Simulation summary

a 2H-silicon carbide(10-10) slab (5.3 Å film, hydrogen-capped) was studied in PBEsol+D3, where its ionization energy equals 5.0 eV.
a perovskite yttrium chromite(001) slab (5.2 Å film) was studied in DFT (PBEsol) (remark: not the ground state), where its surface energy equals 1.6 J/m2.
Within rev-vdW-DF2, ReMoS$_4$ (space group Pmma, orthorhombic) is found to have a volume of 18 Å³/atom.
Within HSE06@PBE, a phosphorus atom occupying an oxygen lattice site ($\mathrm{P_{O}}$) (site 1 of 2) in SnSiO$_4$ (space group C222$_1$, orthorhombic) (12.5% P) is found to have a theoretical gap between filled and empty levels of 2.130 eV, a net spin moment of the cell of 1 μB and a largest spin moment on one atom of 0.315 μB.
Within PET-MAD-S 1.6 (machine-learned potential), a WC-type niobium nitride(11-20) slab (8.8 Å film) is found to have a surface energy of 3.3 J/m2.
Within PET-OMAD-S+D3(BJ) (machine-learned potential), Sb$_2$STe$_2$ (space group R3m, rhombohedral) is found to have a lowest optical phonon at the zone centre (negative if imaginary) of 57.00 cm⁻¹.
A (100)-oriented surface of lutetium nickel borocarbide (LuNi$_2$B$_2$C) (space group I4/mmm, tetragonal) (3.5 Å film) was studied in PET-OMat-S (machine-learned potential), where its surface energy equals 2.1 J/m2.
Within rev-vdW-DF2, a neutral tungsten vacancy ($\mathrm{V_{W}}$) in WTaS$_4$ (space group P-6m2, hexagonal) (24-atom cell) is found to have a mean outward shift of the defect site's first shell of neighbours of 0.044 Å and a largest shift of a host atom of 0.086 Å.
Within DFT (PBEsol), a neutral nitrogen vacancy ($\mathrm{V_{N}}$) (next to 3 Si) in Ge$_3$Si$_3$N$_8$ (space group R3, rhombohedral) (28-atom cell) is found to have a net spin moment of the cell of 1 μB and a largest spin moment on one atom of 0.097 μB.
a Ni$_2$CoSi$_6$(001) slab (space group Immm, orthorhombic) (17.0 Å film) was studied in DFT-LDA, where its work function equals 4.9 eV.
A manganese atom occupying an iron lattice site ($\mathrm{Mn_{Fe}}$) in cubic Laves phase Fe$_2$Hf (1 in 16) was studied in DFT (r2SCAN) (remark: doubtful: it includes the strain energy of another functional's geometry), where its substitution energy equals 0.2 eV.
Cu$_2$SrO$_2$ (space group I4$_1$/amd, tetragonal) was studied in rSCAN (remark: doubtful: it includes the strain energy of another functional's geometry), where its energy of formation equals -1.5 eV/atom.
Ag substituting for In in Sr2Pd2In (space group P-1) (1 in 6) was studied in DFT (r2SCAN), where its density of states within about 0.4 eV of the Fermi level equals 0.440 states/eV per atom.
Within DFT (PBEsol), a CsCl-type nickel monoaluminide(110) slab (6.1 Å film) is found to have a work function of 4.9 eV. In the lab, it shows a work function of 4.8 eV (single crystal, (110) face).
The (100) surface of HfGeO4 (space group Cmmm) (9.9 Å film) was studied in DFT (PBE), where its surface energy equals 0.9 J/m2.
Within DFT (PBE), inverse perovskite potassium auride oxide is found to have a shear modulus (Hill average) of 14.35 GPa, a Young's modulus (Hill average) of 35.76 GPa, an elastic constant C11 of 46.40 GPa, an elastic constant C12 of 11.99 GPa and an elastic constant C44 of 12.71 GPa.
NaLiCuW2O8 (space group P1) was studied in SevenNet-0 (machine-learned potential), where its bulk modulus equals 68 GPa.
A neutral tin vacancy ($\mathrm{V_{Sn}}$) (next to 4 Si) in Sn$_3$Ge$_3$Si$_4$ (space group Cm, monoclinic) (30-atom cell, from the pure elements) was studied in DFT (PBEsol) (remark: doubtful), where its defect formation energy equals 1.2 eV.
a wurtzite indium nitride(11-20) slab (5.3 Å film) was studied in vdW-DF-cx, where its electron affinity equals 4.7 eV. Experimentally, InN (P63mc) has an electron affinity of 5.8 eV (approximate).
a MgCaF$_4$(010) slab (space group Cmmm, orthorhombic) (10.7 Å film) was studied in DFT (PBE), where its surface energy equals 0.5 J/m2.
A neutral O vacancy (6-fold site) in BaSrNb2O6 (space group P4/mmm) (30-atom cell, from the pure elements) was studied in WC (remark: doubtful: it includes the strain energy of another functional's geometry), where its defect formation energy equals 6.6 eV.
Within DFT-LDA, a C16 NiZr$_2$(101) slab (8.0 Å film) is found to have a work function of 3.8 eV.
Within LDA (VWN)+U, a sheet of CdCl2-type CoCl2 (space group R-3m) (2 layers) is found to have a largest spin moment on one atom of 2.664 μB.
Within DFT (PBEsol), rutile MoO2 (space group P42/mnm) is found to have a volume of 11 Å³/atom. As measured, it has a volume of 11.02 Å³/atom (diffraction).